Simulation summary

Na2PdBr6 in P-31m / rev-vdW-DF2 / mean atomic volume 28 A^3/atom
elpasolite K$_{2}$NaCuF$_{6}$ / DFT (r2SCAN) / mean atomic volume 14 A^3/atom
Li$_{2}$CuN in P$\bar{3}$m1 / DFT (r2SCAN) / mean atomic volume 11 A^3/atom
LaBiTe in P4/nmm / r2SCAN+rVV10 / mean atomic volume 33 A^3/atom
KSr$_{2}$GaTe$_{4}$ in I$\bar{4}$2m / hybrid DFT (HSE06) / mean atomic volume 34 A^3/atom
ScNi$_{4}$Be$_{8}$ in I4/mmm / DFT (r2SCAN) / mean atomic volume 10 A^3/atom
germanium monosulfide (GeS) in P6$_{3}$mc / DFT (r2SCAN) / mean atomic volume 29 A^3/atom [experiment: GeS (Pnma): volume 20.48 Å³/atom (diffraction)]
Li$_{2}$CuAl in F$\bar{4}$3m / DFT (r2SCAN) / mean atomic volume 14 A^3/atom
Li3VO4 in P63mc / DFT (r2SCAN) / mean atomic volume 10 A^3/atom [experiment: Li3VO4 (Pmn21): volume 10.65 Å³/atom (diffraction)]
CsScO2 in I-42d / DFT (PBEsol) / mean atomic volume 20 A^3/atom
Sr$_{2}$Hg$_{2}$PbBi in P3m1 / hybrid DFT (HSE06) / mean atomic volume 32 A^3/atom
LiSnAs in Pca21 / DFT (r2SCAN) / mean atomic volume 22 A^3/atom
Hg$_{8}$Sb$_{3}$O$_{4}$F$_{15}$ in P1 / DFT (r2SCAN) / mean atomic volume 20 A^3/atom
α-zirconium diiodide in P2$_{1}$/m / vdW-DF3-opt2 / mean atomic volume 31 A^3/atom [experiment: volume 31.61 Å³/atom (diffraction)]
LuNi$_{2}$Pb in Fm$\bar{3}$m / DFT (r2SCAN) / mean atomic volume 17 A^3/atom
La3AlO in Pm-3m / r2SCAN+rVV10 / mean atomic volume 25 A^3/atom